Simulation summary

formula; space group; case; theory; result; measured
TaNbSeSTe2; P3m1; at 4 GPa; rev-vdW-DF2; DOS near EF (about ±0.4 eV) 0.795 states/eV per atom; -
K4CdP2; R-3m; +1.6% uniaxial strain along [11-20]; r2SCAN; "a 5.685 Å; unit-cell parameter c 27.04 Å; mass per unit volume 2.155 g/cm^3; average nearest-neighbor distance ⟨dNN⟩ 2.908 Å; distance from potassium to the closest atom in its first coordination shell 3.229 Å; longest K–neighbour distance in the first coordination sphere 3.992 Å"; unstrained K4CdP2 (R-3m): a = 5.681 Å (single crystal, single-crystal X-ray diffraction)